crystal  space group  system  method  remark  result  lab value
SnO2  P63mc  -  GW (G0W0@PBE)  -  theoretical E<sub>g</sub> (direct) 2.863 eV  SnO2 (P42/mnm): band gap 3.7 eV (n-type)
NbCoPb  No. 216  +1.5% (110) biaxial strain  PET-OMAD-S (machine-learned potential)  -  softest optical mode frequency at q = 0 (negative if unstable) 168.7 cm⁻¹  -
MnVAs2  P-3m1  -  DFT (PBE)  -  ρ 6.683 g/cc; average distance from each atom to its closest neighbor 2.501 Å; a-axis length 3.560 Å; unit-cell edge length c 5.789 Å; avg. NN distance at the As site (6 neighbors) 2.514 Å  -
PbSiCl<sub>6</sub>  No. 149  +0.75% shear deformation between [11-20] and [0001]  PBE+D3(BJ)  -  theoretical band gap E<sub>g</sub> 3.37 eV  -
TiVO<sub>4</sub>  No. 14  +1.5% (001) biaxial strain  WC  doubtful  DOS within ~0.4 eV of E<sub>F</sub> 0.416 states/eV per atom; spin polarization P close to the Fermi level 79.79 %  -
HfZrNb<sub>2</sub>O<sub>8</sub>  No. 115  +3% (001) biaxial strain  WC  doubtful  DOS within ~0.4 eV of E<sub>F</sub> 0.499 states/eV per atom  -
Pb<sub>3</sub>HfNb<sub>2</sub>O<sub>9</sub>  No. 65  -  MACE-MPA-0 (machine-learned potential)  -  mean atomic volume 14.1 Å^3/atom  -
GeSiN<sub>2</sub>O  No. 9  -3% (001) biaxial strain  DFT-LDA  -  directional harmonic mean hole mass ⟨1/m<sub>h</sub>*⟩⁻¹ 2.067 mₑ  -
Sr<sub>3</sub>BiNiO<sub>6</sub>  No. 15  -  DFT (r2SCAN)  -  largest atomic spin magnetic moment 1.060 μ_B  -
In<sub>2</sub>AlP<sub>2</sub>As  No. 156  same cell size and shape as Ga<sub>2</sub>AlP<sub>2</sub>As  GW (G0W0@PBE)  -  theoretical E<sub>g</sub> (direct) 1.781 eV  -
Ca<sub>3</sub>BiNbO<sub>7</sub>  No. 107  same cell size and shape as Ca<sub>3</sub>BiVO<sub>7</sub>  DFT (PBE)  doubtful  DOS within ~0.4 eV of E<sub>F</sub> 0.125 states/eV per atom  -
Ni<sub>5</sub>Ga<sub>3</sub>Ge<sub>2</sub>  No. 63  -  DFT (PBE)  -  a-axis length 3.897 Å; cell parameter along the b axis 12.15 Å; unit-cell edge length c 11.16 Å  -
CdZrCSe  No. 156  ε = +2% along [0001], all other strain components zero  DFT-LDA  -  theoretical band gap E<sub>g</sub> 0.84 eV  -
Ga<sub>3</sub>PAs<sub>2</sub>  No. 156  -  DFT (PBEsol)  -  theoretical E<sub>g</sub> (direct) 0.460 eV  -
Ca<sub>2</sub>LaNbO<sub>6</sub>  No. 25  -  DFT-LDA  -  electron band mass 0.63 mₑ  -
ordered Hf<sub>0.25</sub>Zr<sub>0.75</sub>O<sub>2</sub>  No. 21  +0.75% (001) biaxial strain  DFT (PBE)  -  electron band mass 0.66 mₑ  -
4H-ZnS  No. 186  -  HSE06@PBE  -  theoretical band gap E<sub>g</sub> 3.20 eV  band gap 3.85 eV (4H)
Pb2SnTiO6  Imm2  -  LDA+U  -  mean atomic volume 12.8 Å^3/atom  -
ZnFeNiO<sub>4</sub>  No. 74  +1% biaxial strain in (100), no Poisson relaxation  CHGNet 0.3.0 (machine-learned potential)  -  ΔE vs. the undeformed cell 1.404 meV atom⁻¹; half-trace of the in-plane stress tensor (compression negative) 2.116 GPa  -
MgSiN2  P3m1  at 12 GPa  SevenNet-0+D3(BJ) (machine-learned potential)  without LO-TO splitting  highest optical phonon frequency at Γ 1137 cm⁻¹  MgSiN2 (wurtzite-derived orthorhombic, Pna21) at ambient pressure: highest zone-centre phonon 1026 cm⁻¹ (powder, Raman)
VS<sub>2</sub>  No. 164  +1.2% (0001) biaxial strain  PBE+D3(BJ)  -  mean atomic volume 16.2 Å^3/atom  -
hcp Ir  P63/mmc  -  DFT (PBEsol)  -  mean atomic volume 14.1 Å^3/atom  Ir (Fm-3m): volume 14.15 Å³/atom (diffraction)
ScBi<sub>2</sub>AlO<sub>6</sub>  No. 44  -  MACE-MPA-0 (machine-learned potential)  without LO-TO splitting  highest optical phonon frequency at Γ 638 cm⁻¹  -
A15 Nb3Ge  Pm-3n  -  DFT (PBE)  -  mean atomic volume 17.2 Å^3/atom  volume 17.25 Å³/atom (diffraction)
Ag2ZnGeS4  I-4  +1.5% biaxial strain in the (001) plane, other dimensions held  DFT-LDA  -  average distance from each atom to its closest neighbor 2.319 Å; minimum first-shell coordination distance d<sub>min</sub> of Ag 2.480 Å; longest Ag–neighbour distance in the first coordination sphere 2.509 Å  -
InGa<sub>3</sub>Se<sub>2</sub>S<sub>2</sub>  No. 156  +3.6% (10-10) biaxial strain  DFT-LDA  -  directional harmonic mean hole mass ⟨1/m<sub>h</sub>*⟩⁻¹ 0.254 mₑ  -
LaYO<sub>3</sub>  No. 8  -1% (001) biaxial strain  DFT-LDA  doubtful: the differences between the cells may be largely numerical noise or rounding  electron band mass 1.08 mₑ  -
SiS<sub>2</sub>  No. 152  -  PET-OMat-S+D3(BJ) (machine-learned potential)  -  mean atomic volume 20.8 Å^3/atom  SiS2 (I-42d): volume 21.34 Å³/atom (diffraction)
TiNb3O8  P2/m  -  DFT (PBEsol)  -  ρ 5.556 g/cc; average distance from each atom to its closest neighbor 1.993 Å; a-axis length 4.824 Å; cell parameter along the b axis 2.921 Å; unit-cell edge length c 9.643 Å; lattice angle β of the conventional cell 90.67 deg  -
ZnIn<sub>2</sub>O<sub>4</sub>  No. 62  -  DFT (r2SCAN)  -  theoretical band gap E<sub>g</sub> 1.20 eV  -
Ta<sub>2</sub>O<sub>5</sub>  No. 65  under uniaxial strain of +1.5% in the [100] direction  DFT (PBE)  -  a-axis length 3.929 Å; cell parameter along the b axis 13.05 Å; unit-cell edge length c 3.889 Å; ρ 7.363 g/cc; average distance from each atom to its closest neighbor 1.955 Å; minimum first-shell coordination distance d<sub>min</sub> of O 1.915 Å  unstrained Ta2O5 (phase not stated): density 8.2 g/cm³ (given as specific gravity)
TiSnSe<sub>4</sub>  No. 10  -  r2SCAN+D3(BJ)  -  minimum first-shell coordination distance d<sub>min</sub> of Sn 2.678 Å; longest Sn–neighbour distance in the first coordination sphere 2.734 Å  -